Computed values

rock-salt germanium monosulfide; r2SCAN meta-GGA; cell volume per atom 20 Å^3/atom [experiment: GeS (Pnma): volume 20.48 Å³/atom (diffraction)]
Al<sub>2</sub>Nb<sub>4</sub>CN (P-3m1); DFT (PBEsol); bulk modulus 180 GPa
rock-salt BaS (Fm-3m), +2.4% biaxial strain in the (001) plane; PET-OMat-S+D3(BJ) (machine-learned potential); strain energy E<sub>s</sub> 11.85 meV/atom; mean biaxial stress (tension positive) 2.275 GPa
zinc-blende ZnO, uniaxial strain ∥ [111]: -1.5%; DFT (PBEsol); speed of sound (longitudinal, polycrystalline) 5.906 km s⁻¹; transverse sound velocity v<sub>t</sub> of the polycrystalline aggregate 2.573 km s⁻¹; elastic Debye temperature θ<sub>D</sub> 380.9 K [experiment: unstrained ZnO (hexagonal, point group 6mm, P63mc): longitudinal speed of sound 6400 m/s (single crystal, extensional mode); unstrained ZnO (wurtzite, P63mc): transverse speed of sound 2.857 km/s (single crystal, 298 K, Hill average from single-crystal constants, ultrasonic pulse), Debye temperature 416 K (extrapolated to 0 K)]
NaCl-type yttrium monosulfide; r2SCAN meta-GGA; DOS within ~0.2 eV of E<sub>F</sub> 0.440 states/eV per atom; average Fermi velocity 9.027 10⁵ m/s; shear modulus (VRH average) 49.50 GPa; E<sub>VRH</sub> 127.5 GPa; elastic stiffness constant C<sub>11</sub> 246.5 GPa; elastic stiffness constant C<sub>12</sub> 27.28 GPa [experiment: shear modulus 48.9 GPa (from the elastic constants, on a single crystal), Young's modulus 125.5 GPa (single crystal, isotropic average of ultrasonic single-crystal elastic constants), C11 250 GPa, C12 20 GPa]
fluorite-type ScH2 (Fm-3m); DFT (PBEsol); electron-phonon coupling strength λ 0.247; 300 K electron mean free path 11.54 nm
Al<sub>5</sub>Cu (P4/mmm); SevenNet-l3i5 (machine-learned potential); cell volume per atom 15 Å^3/atom
SrRh2P2 (I4/mmm); DFT (PBEsol); mass per unit volume 6.622 g/cm^3; average nearest-neighbor distance 2.514 angstrom; a-axis length 3.901 angstrom; c 11.71 angstrom; Sr-site bond length averaged over the 20 nearest neighbours 3.470 angstrom [experiment: a = 3.937, c = 11.715 Å (single crystal, 297.9 K, single-crystal X-ray diffraction)]
TiZn3 (Fm-3m); r2SCAN meta-GGA; cell volume per atom 14 Å^3/atom [experiment: TiZn3 (Pm-3m): volume 15.20 Å³/atom (diffraction)]
AlBAs<sub>2</sub> (R3m), biaxial ε<sub>∥</sub> = +0.8%, (0001) plane; PBEsol on HSE06 bands + SOC; direction-averaged μ<sub>e</sub> at room temperature 359.1 cm²/Vs; 300 K electron mobility averaged within the strain plane 349.0 cm²/Vs; electron drift mobility at room temperature, perpendicular to the strain plane 379.4 cm²/Vs; Tr(μ<sub>h</sub>)/3 at room temperature 596.7 cm²/Vs; mean in-plane hole mobility at room temperature (plane of strain) 796.7 cm²/Vs; component of the hole mobility tensor normal to the strained plane at room temperature 196.7 cm²/Vs
MoSi2-type Ti2Pd (I4/mmm), +1.5% biaxial strain in the (001) plane, other dimensions held; LDA (VWN); DOS within ~0.2 eV of E<sub>F</sub> 0.646 states/eV per atom; average Fermi velocity 4.092 10⁵ m/s
beta-mercury sulfide, at 3 GPa; DFT (PBEsol); speed of sound (longitudinal, polycrystalline) 3.408 km s⁻¹; transverse sound velocity v<sub>t</sub> of the polycrystalline aggregate 1.285 km s⁻¹; elastic Debye temperature θ<sub>D</sub> 149.6 K [experiment: HgS (cinnabar, P3121) at ambient pressure: longitudinal speed of sound 2.4 km/s, transverse speed of sound 1.27 km/s; HgS (phase not stated) at ambient pressure: Debye temperature 152 K (calorimetric, extrapolated to 0 K)]
FeNbAs (F-43m); DFT (PBEsol); bulk modulus 209 GPa
TaTiN (P3m1), lattice fixed to that of TiWN; r2SCAN meta-GGA; resistivity ρ at 300 K 16 uOhm cm
Al<sub>2</sub>AgTi (P-6m2); EAM (force field) (remark: doubtful: it relaxed to a cell whose proportions differ from the given one's by over 8%; without LO-TO splitting); highest Γ-point phonon frequency 268 cm-1
molybdenum (Im-3m), +1.6% biaxial (001) strain at constant perpendicular cell length; r2SCAN meta-GGA; DOS within ~0.2 eV of E<sub>F</sub> 0.575 states/eV per atom; average Fermi velocity 8.032 10⁵ m/s; orientationally averaged unscreened plasma frequency 8.307 eV; in-plane Drude plasma frequency 8.277 eV; unscreened plasma frequency along c 8.367 eV; direction-averaged ρλ 6.569 10⁻¹⁶ Ω m² [experiment: Mo (Im-3m): product of resistivity and mean free path 6.2 10⁻¹⁶ Ω m² (film, 295 K, by Fuchs' model, Fuchs-Sondheimer fit of resistivity against thickness); unstrained Mo (Im-3m): plasma energy 7.5 eV]